Simulation summary

LaZnPO in P4/nmm was studied in r²SCAN+rVV10, where its ΔE_f equals -2.1 eV/atom. Within PBE, Li2BaSnSe4 in I-42m is found to have a calculated E_gap of 1.6 eV. Measurements on it find a band gap of 2.18 eV (powder). Within r²SCAN+rVV10, YCuZnP2 in P3m1 is found to have a ΔE_f of -0.9 eV/atom. Within r²SCAN+D4, GaI3 (gallium triiodide) in P21/c, No. 14 is found to have a ΔE_f of -0.6 eV/atom. Experimentally, GaI3 (P21/c) has a formation enthalpy of -239 kJ/mol (at 298 K).